Simulation summary

Formula; Space group; Theory; Remark; Polycrystalline longitudinal sound velocity [km/s]; Transverse acoustic velocity vT in polycrystalline form [km/s]; Debye temperature ΘD from the average sound velocity [K]; experiment
monoclinic TiMo2NbC2; Pm, monoclinic; DFT-PBEsol; -; 7.232; 4.011; 570.4; -
cubic MgTiPtCu; F-43m, cubic; EAM (force field); -; 4.405; 1.812; 239.8; -
monoclinic Cd2ZnSeTeS; Cc, monoclinic; DFT-PBEsol; -; 3.796; 1.839; 206.1; -
orthorhombic NbGe2; Fddd, orthorhombic; DFT-PBEsol; -; 5.823; 3.387; 444.3; -
cubic FeCoAl2; Fm-3m, cubic; PET-OMAD-S (machine-learned potential); -; 7.401; 4.337; 637.8; -
monoclinic Mg3Hf5Zr; Cm, monoclinic; DFT-PBEsol; -; 4.103; 2.416; 284.1; -
monoclinic MgHg2Be2ZnS6; Cm, monoclinic; DFT-PBEsol; -; 4.703; 2.400; 297.1; -
cubic Zn6TiO8; Fm-3m, cubic; SevenNet-l3i5 (machine-learned potential); -; 5.991; 2.808; 425.6; -
cubic LiTiPdIn; F-43m, cubic; PET-OMAD-S (machine-learned potential); -; 4.813; 2.471; 329.6; -
tetragonal HfZrAg10; I4/mmm, tetragonal; DFT-PBEsol; -; 3.844; 1.719; 222.9; -
cubic Pt7Au; Fm-3m, cubic; EAM (force field); -; 3.985; 1.572; 213.7; -
rock-salt RbI; Fm-3m; DFT-r2SCAN; -; 2.301; 1.260; 113.0; longitudinal speed of sound 2.231 km/s (NaCl structure, polycrystal, derived from elastic constants and density, VRH average), transverse speed of sound 1.198 km/s (298 K), Debye temperature 103 K
orthorhombic Ta2Nb2Mo3Pt; Pmmm, orthorhombic; DFT-PBEsol; -; 5.306; 2.677; 352.3; -
LT-TiPtGe; -; DFT-r2SCAN; -; 5.092; 2.605; 334.3; -
cubic KBaHgAs; F-43m, cubic; PET-OMAD-S (machine-learned potential); -; 2.879; 1.654; 174.5; -
Ta3Nb5AlGaGe2; P1; DFT-PBEsol; -; 5.723; 3.252; 421.4; -
GaAl2NP2; Imm2; DFT-PBEsol; -; 7.415; 4.165; 539.9; -
monoclinic Rb2TeBrCl5; Cm, monoclinic; DFT-PBEsol; -; 2.171; 1.079; 115.0; -
Ba5SrZn2; I4/mmm; DFT-HSE06; -; 2.533; 1.524; 136.8; -
monoclinic CoNi3Fe2; P2/m, monoclinic; DFT-PBEsol; -; 6.376; 3.467; 523.2; -
monoclinic CrAgTe4; P2/m, monoclinic; DFT-PBEsol; not the ground state; 2.904; 1.582; 177.1; -
cubic HfZr3N4; Pm-3m, cubic; PET-OMat-S (machine-learned potential); -; 6.899; 3.862; 558.8; -
cubic NiAu7; Fm-3m, cubic; EAM (force field); -; 3.419; 1.351; 179.7; -
cubic LiHfIrSn; F-43m, cubic; PET-OMat-S (machine-learned potential); -; 4.449; 2.450; 317.2; -